Calculated properties

RbK2ReO4 in I-4, No. 82, +1.6% biaxial strain in the (001) plane, other dimensions held | r2SCAN (remark: without LO-TO splitting) | highest zone-center phonon: 852 cm-1
Cu2CrS4 in I-42m, No. 121, at 2 GPa | r2SCAN+rVV10 (remark: without LO-TO splitting) | highest zone-center phonon: 483 cm-1
BaPd2Si in R-3m | SevenNet-l3i5 (machine-learned potential) (remark: without LO-TO splitting) | highest zone-center phonon: 286 cm-1
tellurium in P3121, No. 152, +4.5% shear strain between [0001] and [1-100] | r2SCAN (remark: without LO-TO splitting) | highest zone-center phonon: 146 cm-1 [experiment: unstrained Te (trigonal, P3121): highest zone-centre phonon = 140 cm⁻¹ (300 K, Raman scattering)]
Au2BrI in P-421m, No. 113, -1% uniaxial strain along [110] | PET-MAD-S 1.6+D3(BJ) (machine-learned potential) (remark: without LO-TO splitting) | highest zone-center phonon: 229 cm-1
PtSBr2 in P21/m, No. 11, +2% biaxial strain in the (100) plane | r2SCAN+rVV10 (remark: without LO-TO splitting) | highest zone-center phonon: 385 cm-1
Zr2HfNbSe8 in C2/m, -1% biaxial strain in the (100) plane | rVV10 (remark: without LO-TO splitting) | highest zone-center phonon: 248 cm-1
Mo2SSe2Te in Pm, -1% biaxial strain in the (001) plane | HSE06+D3 (remark: without LO-TO splitting) | highest zone-center phonon: 426 cm-1
RbAuSeO2 in C2/c, No. 15 | MACE-MPA-0 (machine-learned potential) (remark: doubtful: it relaxed to a cell whose proportions differ from the given one's by over 8%; without LO-TO splitting) | highest zone-center phonon: 656 cm-1
PdPtSi in F-43m, No. 216 | vdW-DF3-opt2 (remark: without LO-TO splitting) | highest zone-center phonon: 320 cm-1
MgTlAsCl6 in P312, No. 149, on the lattice of MgTlSbCl6 | PET-OMat-S (machine-learned potential) (remark: without LO-TO splitting) | highest zone-center phonon: 272 cm-1
MgHg3SeTe3 in R3m, No. 160 | SOGGA (remark: without LO-TO splitting) | highest zone-center phonon: 258 cm-1
SiSn in I212121, No. 24 | PBEsol (remark: without LO-TO splitting) | highest zone-center phonon: 437 cm-1
FrCsAt2 in P4/mmm, No. 123, +1.6% biaxial strain in the (001) plane, other dimensions held | r2SCAN (remark: without LO-TO splitting) | highest zone-center phonon: 48 cm-1
BTaO4 in F-43m, No. 216 | HSEsol (remark: without LO-TO splitting) | highest zone-center phonon: 1192 cm-1
Mg2Cd2HgTe5 in R3m, No. 160, -3.6% biaxial strain in the (0001) plane, other dimensions held | HSE06 (remark: without LO-TO splitting) | highest zone-center phonon: 299 cm-1
Lu2RuNi3 in R-3m, No. 166, -3.6% biaxial strain in the (10-10) plane, other dimensions held | PBEsol (remark: without LO-TO splitting) | highest zone-center phonon: 353 cm-1
NaLi3B2F10 in C2/m, No. 12, +0.5% biaxial strain in the (001) plane | HISS (remark: without LO-TO splitting) | highest zone-center phonon: 1132 cm-1
NbWSe2Te2 in P3m1, No. 156 | r2SCAN+rVV10 (remark: without LO-TO splitting) | highest zone-center phonon: 291 cm-1
Zr2Sn2PtS10 in P-3m1, at 0.5 GPa | PET-OMat-S+D3(BJ) (machine-learned potential) (remark: without LO-TO splitting) | highest zone-center phonon: 367 cm-1
Mg3CdS4 in P-43m, No. 215, -0.75% uniaxial strain along [001] | r2SCAN (remark: without LO-TO splitting) | highest zone-center phonon: 344 cm-1
MnCo5Pd2 in I4/mmm, No. 139 | HSE06 (remark: without LO-TO splitting) | highest zone-center phonon: 277 cm-1
Zn3SnO in Pm-3m, No. 221 | HSE06 (remark: without LO-TO splitting) | highest zone-center phonon: 232 cm-1
TaCo2B4 in Immm, No. 71 | PBEsol (remark: without LO-TO splitting) | highest zone-center phonon: 823 cm-1